* SrNi2Si2 (strontium nickel silicide) [I4/mmm]: PBEsol+DMFT largest lasting moment of a d shell in the paramagnet 0.059 μB, largest instantaneous moment of a d shell 0.970 μB, mass enhancement of the quasiparticles 1.151
* Zr2SnPtS8 [P3m1]: r²SCAN+rVV10 lowest optical phonon at the zone centre (negative if imaginary) 19.87 cm⁻¹
* SiSn [P63mc], at 1 GPa: LDA calculated band gap 0.35 eV
* Ta-Cu compound Ta5Cu [P4/mmm]: HSE06 calculated band gap 0.00 eV
* half-Heusler TiIrSb: LDA calculated smallest direct gap 1.696 eV; vs measured: smallest direct gap = 2.4 eV (powder, diffuse reflectance)
* ScYS3 (scandium yttrium sulfide) [R3c]: PBEsol elastic Debye temperature 342.9 K
* CdHgS2 [R3m]: PET-MAD-S 1.6 (machine-learned potential) volume 25.8 Å³ per atom
* La-Rh compound La2Rh [R-3m], -1.6% biaxial strain in the (0001) plane: PBEsol (remark: without LO-TO splitting) highest zone-center phonon 131 cm⁻¹